Compound; Symmetry; System; Method; Remark; Result; experiment
Na6PBi; R-3m; +3.6% biaxial strain in the (0001) plane; PW91; -; "E_strained − E_unstrained 10.50 meV/atom; mean in-plane stress (negative in compression) 1.684 GPa"; -
MnCoP (manganese cobalt phosphide); Pnma, no. 62; -; GGA-PBEsol; -; net spin moment 1.0 μB/atom; saturation moment per atom 1.01 μB (powder, magnetization)
thorianite (ThO2); -; +3.6% shear strain between [001] and [110]; GGA-PBEsol; -; lowest optical phonon frequency at Γ (imaginary shown as negative) 268.5 cm-1; -
Sr2ZrPbO6; Amm2; -; SCAN; doubtful: it includes the strain energy of another functional's geometry; heat of formation -2.7 eV/atom; -
Sc2InGaSe6 (scandium indium gallium selenide); R3, no. 146; +1% biaxial strain in the (0001) plane; rVV10; doubtful: the gap is so narrow that the bands may be inverted; direction-averaged hole mass mh (harmonic mean) 0.637 m0; -
Ti3Zn; Pm-3m; -; MACE-MPA-0 (machine-learned potential); -; bulk modulus 102 GPa; -
HfZrN2 (hafnium zirconium nitride); P4/mmm, no. 123; -; optB88-vdW; -; "DOS within ~0.2 eV of EF 0.317 states/eV per atom; average Fermi velocity 9.981 10⁵ m/s"; -
WMoN2 (tungsten molybdenum nitride); Pmm2, no. 25; -; MACE-MPA-0 (machine-learned potential); without LO-TO splitting; highest optical phonon frequency at Γ 631 cm-1; -